First-principles data

crystal & symmetry & case & theory & result & measured \\
\hline
HfTi$_2$VO$_8$ & Pmmm & uniaxial strain ε = +2% along [001] & PBE & lattice constant a 3.011 Å; lattice constant b 6.611 Å; lattice constant c 6.767 Å; density 5.586 g/cm³; mean distance to the nearest neighbour 1.970 Å; shortest distance from O to its first shell of neighbours 1.932 Å & - \\
SrCaHf$_2$O$_6$ & P4/mmm & - & LDA & lattice constant a 4.031 Å; lattice constant c 8.062 Å; density 7.359 g/cm³; mean distance to the nearest neighbour 2.177 Å & - \\
Al$_2$NP & R$\bar{3}$m & - & PBEsol & lattice constant a 3.142 Å; lattice constant c 16.59 Å; density 3.474 g/cm³; mean distance to the nearest neighbour 2.220 Å & - \\
WTi$_2$VO$_8$ & Pm & - & PBEsol & lattice constant a 4.652 Å; lattice constant b 2.888 Å; lattice constant c 9.320 Å; density 6.081 g/cm³; mean distance to the nearest neighbour 1.921 Å; β of the conventional cell 90.68 ° & - \\
Sc2Ni2SnTe & R3m & at 3 GPa & PBEsol & lattice constant a 4.244 Å; lattice constant c 20.78 Å; density 6.973 g/cm³; mean distance to the nearest neighbour 2.563 Å; shortest distance from Ni to its first shell of neighbours 2.523 Å; longest distance from Ni to its first shell of neighbours 2.650 Å & - \\
BePS$_3$ & - & sheet & PBEsol & lattice constant a 5.661 Å; mean distance to the nearest neighbour 2.102 Å; height between the outermost atoms 2.960 Å & - \\
Ge$_8$Si$_7$C & Cm & uniaxial strain ε = -1.6% along [001] & LDA & lattice constant a 12.62 Å; lattice constant b 3.829 Å; lattice constant c 13.00 Å; density 4.246 g/cm³; mean distance to the nearest neighbour 2.260 Å; shortest distance from Ge to its first shell of neighbours 2.030 Å & - \\
V$_2$H & C222 & ε$_{biax}$ = -2.4% in the (100) plane & r2SCAN & lattice constant a 3.148 Å; lattice constant b 4.248 Å; lattice constant c 4.252 Å; density 6.011 g/cm³; mean distance to the nearest neighbour 1.751 Å; shortest distance from V to its first shell of neighbours 1.751 Å & - \\
V$_3$Ta$_3$C$_4$ & P$\bar{3}$m1 & at a pressure of 5 GPa & PBEsol & lattice constant a 3.011 Å; lattice constant c 14.65 Å; density 10.73 g/cm³; mean distance to the nearest neighbour 2.075 Å; mean distance from the V site to its first shell of neighbours 2.047 Å & - \\
HgZnTe$_2$ & R3m & - & PBE & lattice constant a 4.525 Å; lattice constant c 22.24 Å; density 6.585 g/cm³; mean distance to the nearest neighbour 2.725 Å & - \\
Mg$_8$Fe$_4$B & Fd$\bar{3}$m & - & PBE & lattice constant a 12.17 Å & - \\
Sn$_3$GeSi$_2$N$_8$ & Pm & - & PBE & lattice constant a 8.285 Å; lattice constant b 3.203 Å; lattice constant c 8.354 Å; density 5.080 g/cm³; mean distance to the nearest neighbour 1.845 Å; β of the conventional cell 118.3 ° & - \\
BaFeO$_3$ & Pm$\bar{3}$m & FM ordering & PBEsol & lattice constant a 3.887 Å; density 6.821 g/cm³; mean distance to the nearest neighbour 2.104 Å & BaFeO3 (cubic perovskite, Pm-3m): a = 3.97 Å (powder); BaFeO3 (perovskite type): density = 6.303 g/cm³ (X-ray cell volume) \\
CdZnTe2 & R3m & -1.2% biaxial strain in the (0001) plane & PBE & lattice constant a 4.465 Å; lattice constant c 22.45 Å; density 5.565 g/cm³; mean distance to the nearest neighbour 2.716 Å; shortest distance from Cd to its first shell of neighbours 2.811 Å; longest distance from Cd to its first shell of neighbours 2.849 Å & - \\
Al$_2$B$_3$N$_5$ & Fmm2 & - & rev-vdW-DF2 & lattice constant a 6.312 Å; lattice constant b 13.66 Å; lattice constant c 4.811 Å; density 2.505 g/cm³; mean distance to the nearest neighbour 1.522 Å & - \\
Fe2Mo2NbSc & Imm2, orthorhombic & under uniaxial strain of +1% in the [010] direction & PBEsol & lattice constant a 5.037 Å; lattice constant b 5.209 Å; lattice constant c 6.835 Å; density 8.175 g/cm³; mean distance to the nearest neighbour 2.609 Å; shortest distance from Nb to its first shell of neighbours 2.863 Å & - \\